{"compound": "manganese carbonate", "space_group": "Pnma", "method": "r2SCAN+U", "cell volume per atom [Å³/atom]": 10, "observed": "MnCO3 (R-3c): volume 10.28 Å³/atom (diffraction)"}
{"compound": "Li11 N5 Sr2", "space_group": "Cmmm", "method": "HSE06", "calculated energy gap [eV]": 0.5}
{"compound": "Al1 H1 Te1", "space_group": "Pmn21", "method": "HSE06", "formation energy per atom [eV per atom]": -0.3}
{"compound": "Br6 Cr1 Cs2 Fe1", "space_group": "Cc", "method": "r2SCAN+U+rVV10", "maximum local moment m_max [μ_B]": 3.57, "saturation magnetization [T]": 0.00, "energetic preference for ferromagnetism over the lowest-lying alternative ordering [meV per magnetic atom]": -12.8}
{"compound": "As1 Ca3 Cu3 P2", "space_group": "P63/mmc", "method": "HSE06", "calculated smallest direct gap [eV]": 1.34}
{"compound": "LuHfNbO6", "space_group": "Cc", "method": "r2SCAN", "ρ_calc [g cm⁻³]": 8.60, "E_hull (compound itself excluded from the hull) [meV atom⁻¹]": 43, "energy of cohesion [eV per atom]": 7.30}
{"compound": "Be1 F1 O2 Sb1", "space_group": "P21", "method": "rev-vdW-DF2", "cell volume per atom [Å³/atom]": 13}
{"compound": "Eu1 K2 O7 Ta2", "space_group": "I4/mmm", "method": "r2SCAN", "magnetic moment [μB per atom]": 0.0}
{"compound": "F6 Na1 Pd1", "space_group": "R-3", "method": "r2SCAN+rVV10", "ρ_calc [g cm⁻³]": 3.89, "E_hull (compound itself excluded from the hull) [meV atom⁻¹]": -11, "energy of cohesion [eV per atom]": 3.10, "DOS(EF) [per eV per atom]": 0.67}
{"compound": "Au3 Cr2 F12", "space_group": "P-31m", "method": "r2SCAN+U", "ρ_calc [g cm⁻³]": 4.18, "E_hull (compound itself excluded from the hull) [meV atom⁻¹]": 74}
{"compound": "Eu1 Nb1 O6 Ta2", "space_group": "Immm", "method": "r2SCAN", "formation energy per atom [eV per atom]": -2.9}
{"compound": "ilmenite-type sodium manganese trichloride", "method": "r2SCAN+rVV10", "calculated energy gap [eV]": 3.4}
{"compound": "α-strontium manganite", "space_group": "P63/mmc", "system": "transition: Néel", "method": "r2SCAN+U fit to orders", "Curie-Weiss temperature from energy mapping [K]": -301, "magnon band width W_mag (fit to spin configurations) [meV]": 44, "magnon speed from a fit to the energies of magnetic configurations [km s⁻¹]": 13.2}
{"compound": "quadruple perovskite CaCu3Fe4O12", "space_group": "Im-3", "method": "r2SCANh", "formation energy per atom [eV per atom]": -1.5}
{"compound": "NaCl-type scandium monoselenide", "method": "PBE", "cell volume per atom [Å³/atom]": 21, "observed": "volume 20.09 Å³/atom (diffraction)"}
{"compound": "yttrium hafnate", "space_group": "P21", "method": "r2SCAN", "magnetic moment [μB per atom]": 0.0}
{"compound": "As1 Ba1 Pt1", "space_group": "P213", "method": "r2SCAN", "cell volume per atom [Å³/atom]": 26}
{"compound": "Ac1 Li1 O8 S2", "space_group": "P-3m1", "method": "r2SCAN", "formation energy per atom [eV per atom]": -2.3}
{"compound": "Au2 Lu1 Sn1", "space_group": "Fm-3m", "method": "r2SCAN", "elastic shear modulus [GPa]": 15, "Young's modulus [GPa]": 42}
{"compound": "beta-silver tetraiodomercurate", "method": "HSE06+D3", "calculated smallest direct gap [eV]": 2.24, "ρ_calc [g cm⁻³]": 6.27, "E_hull (compound itself excluded from the hull) [meV atom⁻¹]": 1, "observed": "density 6.02 g/cm³; Ag2HgI4 (I-4): band gap 2.45 eV (nanostructure, diffuse reflectance)"}
{"compound": "cesium titanium trichloride", "space_group": "P63/mmc", "method": "a test of r2SCAN+U+rVV10's magnetic order (no splitting calculated)", "mean altermagnetic spin-splitting energy calculated with the HSE06 hybrid functional [eV]": 0.000}
{"compound": "TaNbO5", "space_group": "P-1", "method": "PBE", "formation energy per atom [eV per atom]": -2.7}
{"compound": "Au1 Lu2 Na1 O4", "space_group": "R-3m", "method": "r2SCAN", "cell volume per atom [Å³/atom]": 15}
{"compound": "Ta3Fe3B2C", "space_group": "P-62m", "method": "PBE", "cell volume per atom [Å³/atom]": 11}
{"compound": "C7 Cs2 N10", "space_group": "P1", "method": "r2SCAN+rVV10", "cell volume per atom [Å³/atom]": 17}
{"compound": "KSnCl3", "space_group": "P21/m", "method": "r2SCAN+rVV10", "cell volume per atom [Å³/atom]": 30}
{"compound": "F5 Li2 Mn1", "space_group": "P-1", "method": "r2SCAN+rVV10", "calculated energy gap [eV]": 1.4}
{"compound": "Ba2 Ni1 O6 Sn1", "space_group": "Fm-3m", "method": "r2SCAN", "formation energy per atom [eV per atom]": -2.0}
{"compound": "H2 O5 Si2", "space_group": "P21", "method": "r2SCAN+rVV10", "magnetic moment [μB per atom]": 0.0}
{"compound": "Na2 O9 Os2", "space_group": "R-3", "method": "r2SCAN", "formation energy per atom [eV per atom]": -1.2}
{"compound": "Br1 Cl2 Hf1", "space_group": "Amm2", "method": "HSE06 with spin-orbit coupling", "calculated energy gap [eV]": 0.7}
{"compound": "As2 Cu2 Mg1 Zn1", "space_group": "P4mm", "method": "HSE06", "cell volume per atom [Å³/atom]": 16}